HfIn2SiO7 [No. 8], +0.8% uniaxial strain along [001]
functional: HSE06
calculated band-gap energy: 4.49 eV

Ti2PtSe2Te4 [No. 187], on the lattice of PtMo2Se2Te4
functional: HSE06
density of states N(E) averaged over approximately E_F ± 0.2 eV: 0.315 states/eV per atom

Ga2Al3Na3N6 [No. 174]
functional: r²SCAN
density of states N(E) averaged over approximately E_F ± 0.4 eV: 0.212 states/eV per atom

CaAuGa6 [P4/mmm]
functional: MACE-MPA-0 (machine-learned potential)
lowest zone-center optical phonon frequency (negative if imaginary): 36.51 1/cm

InPtZrLi [No. 129]
functional: PBEsol
remark: without LO-TO splitting
ω_max(Γ): 357 1/cm

CH3N3O2Se [No. 2]
functional: HSE06+D3
cell volume per atom: 12.1 A^3/atom

SrPtPb [P-6m2]
functional: MACE-MPA-0 (machine-learned potential)
cell volume per atom: 27.6 A^3/atom

ordered InTe0.5S0.5 [No. 46], +1.2% biaxial strain in the (001) plane
functional: HSE06
calculated smallest valence-to-conduction band gap at the same k-point: 0.463 eV

TlCs2PO4 [No. 44]
functional: MACE-MPA-0 (machine-learned potential)
heat of formation: -2.04 eV/atom

In3AlNAs3 [P3m1]
functional: HSE06
cell volume per atom: 23.5 A^3/atom

Ag2PdY3 [No. 123]
functional: PBEsol
heat of formation: -0.53 eV/atom

D022 VPt3 [I4/mmm], -1.2% biaxial strain in the (001) plane
functional: PBEsol+DMFT
largest paramagnetic-state d-shell local moment at long times: 0.604 μB
largest instantaneous d-shell magnetic moment: 1.950 μB
effective mass enhancement: 1.388

ordered Ge0.5Si3.5C [No. 8]
functional: PET-OMat-S (machine-learned potential)
lowest zone-center optical phonon frequency (negative if imaginary): 121.5 1/cm

C4H12Br4CuN2 [No. 15]
functional: r2SCAN+D3(BJ)
largest local magnetic moment (spin contribution): 0.498 μB

C8H12S4 [No. 2], at 1.5 GPa
functional: DD-RSH-CAM
calculated smallest valence-to-conduction band gap at the same k-point: 3.987 eV

PbAlNb6 [No. 200]
functional: mBEEF
cell volume per atom: 17.9 A^3/atom

CdMg2S2Te [No. 36], on the lattice of Mg2ZnS2Te
functional: CAM-B3LYP
calculated smallest valence-to-conduction band gap at the same k-point: 6.087 eV

Co3Mn [No. 123]
functional: PBEsol
total magnetic moment per atom: 1.93 Bohr magnetons per atom
measured: Co0.75Mn0.25 (alloy, Fm-3m): saturation moment per atom 0.5 μB (magnetisation)

Sc3GaSe3S3 [R3]
functional: MS0
calculated band-gap energy: 1.31 eV

ordered Hf0.5Zr0.5IrCoPb [No. 115]
functional: r²SCAN
remark: doubtful: it relaxed to a cell whose proportions differ from the given one's by over 8%
cell volume per atom: 17.2 A^3/atom

kotulskite (PdTe) [P63/mmc], +1.5% shear strain between [1-100] and [0001]
functional: r²SCAN
lowest zone-center optical phonon frequency (negative if imaginary): 73.57 1/cm

TiFe2B4 [Immm]
functional: r²SCAN
remark: doubtful
density of states N(E) averaged over approximately E_F ± 0.2 eV: 0.501 states/eV per atom

MgK2Cl2I2 [No. 139], at 1.5 GPa
functional: QSGW
photon energy at which the absorption coefficient reaches 10 μm⁻¹: 8.150 eV
R at 589 nm: 6.589 %
refractive index n (λ = 589 nm): 1.691
imaginary refractive index (589 nm): 0.000
refractive index n (λ = 193 nm): 1.934
imaginary refractive index (193 nm): 0.000

CoFeSi [No. 62], at 10 GPa
functional: HSE06
remark: doubtful: the cells may be in different spin or electronic states, so their differences needn't come from the stated change
density of states N(E) averaged over approximately E_F ± 0.4 eV: 0.307 states/eV per atom
spin polarization around the Fermi energy: -24.54 %
largest local magnetic moment (spin contribution): 2.569 μB